compound	symmetry	case	theory	remark	result	expt.
BN	Fmm2, No. 42	-	DFT-LDA	without LO-TO splitting	highest optical phonon frequency at Γ 1380 cm^-1	BN (hexagonal, AA' stacking, P63/mmc): highest zone-centre phonon = 1366 cm⁻¹ (Raman spectroscopy)
Ti2P4Te	P-6m2, No. 187	-	DFT (PBE)	-	density 3.332 g/cc; avg. NN distance rNN 2.413 Å; a-axis length 4.376 Å; lattice parameter c 10.44 Å; avg. NN distance at the Te site (3 neighbors) 2.526 Å	-
Hg2AsI	R3m	-	DFT-LDA	without LO-TO splitting	highest optical phonon frequency at Γ 201 cm^-1	-
Cd3SeTe2	P-3m1	-	hybrid DFT (HSE06)	-	calculated bandgap energy 0.00 eV	-
BiZnBa2Sb	Ima2, No. 46	biaxially strained by +2.4% in the (100) plane, cell otherwise fixed	DFT (PBE)	-	avg. NN distance rNN 3.100 Å; distance from bismuth to the closest atom in its first coordination shell 2.914 Å; maximum distance from Bi to its first-shell neighbors 2.914 Å	-
Ga4Al2Sb2PN3	Pm	-	r2SCAN+SOC	doubtful: it includes the strain energy of another functional's geometry	enthalpy of formation -0.27 eV/atom	-
Cu2Cr2C	P4/mmm, No. 123	-	PET-OMat-S (machine-learned potential)	not the ground state	bulk modulus B0 141 GPa	-
SnTiSr2O6	I4/m, No. 87	biaxial ε∥ = +1.2%, (001) plane	optB88-vdW	-	calculated smallest direct gap 2.538 eV	-
ordered Ga0.5Al0.5N	P3m1, No. 156	biaxial ε∥ = +0.5%, (0001) plane	HSE06@PBE	-	calculated bandgap energy 4.06 eV	-
Hf3Ge3N8	R3, No. 146	-	DFT (PBE)	doubtful	enthalpy of formation -0.64 eV/atom	-
AlIn5P6	Pm, No. 6	-	SevenNet-0 (machine-learned potential)	-	enthalpy of formation -0.28 eV/atom	-
Al6P5N	P31m	+1.2% biaxial strain in the (0001) plane	DFT (PBEsol)	without LO-TO splitting	highest optical phonon frequency at Γ 595 cm^-1	-
L10 NiFe	P4/mmm	started as Cmmm	DFT (PBEsol)	-	magnetization M 1.58 Bohr magnetons per atom	Fe0.5Ni0.5 (alloy, Fm-3m): saturation moment per atom = 1.69 μB (experimental value quoted from Swartzendruber et al.)
WHf5N6	P4/mmm, No. 123	-	DFT (PBEsol)	-	density of states N(E) averaged over approximately EF ± 0.4 eV 0.370 states/eV per atom	-
Ca2AsH	P-6m2	at 6 GPa	optB88-vdW	-	effective mass of electrons 1.37 mₑ	-
TaHfSe4	-	free-standing 2D crystal, uniaxial ΔL/L0 = +1% along the in-plane direction orthogonal to a shortest lattice vector	DFT (PBE)	-	work function Φ 4.83 eV	-
IrRh2Co9	P-62m	+2.25% biaxial strain in the (0001) plane, other dimensions held	MACE-MPA-0 (machine-learned potential)	-	energy relative to the unstrained structure 19.38 meV per atom; average in-plane stress (σxx + σyy)/2 (tensile > 0) 10.79 GPa	-
CdHgSSe	R3m	-1% biaxial strain in the (0001) plane	SCAN	doubtful: so small a gap may close between the k-points	calculated bandgap energy 0.06 eV	-
Al2Cd4AgIr	R3m, No. 160	-	DFT (PBEsol)	-	a-axis length 4.369 Å; lattice parameter c 28.09 Å; density 8.622 g/cc; avg. NN distance rNN 2.696 Å	-
Pt2DySi2	P4/nmm, No. 129	-	DFT (PBEsol)	-	magnetization M 0.94 Bohr magnetons per atom	-
FeSn2	Fmmm	-1% uniaxial strain along [001]	DFT (PBEsol)	-	volume per atom 18.0 A^3/atom	unstrained FeSn2 (I4/mcm): volume = 18.92 Å³/atom (295 K, diffraction)
ordered MoSe0.5S1.5	-	free-standing 2D crystal, +2.4% uniaxial strain along the shortest lattice vector, other dimensions fixed	DFT (PBE)	doubtful	valence band maximum below the vacuum level 5.50 eV	-
Sn3CdO4	P4mm, No. 99	same cell size and shape as MgSn3O4	optB88-vdW	-	effective mass of electrons 0.98 mₑ	-
ordered K0.5Na0.5Cl	P-3m1, No. 164	-	TASK	-	effective mass of electrons 0.49 mₑ	-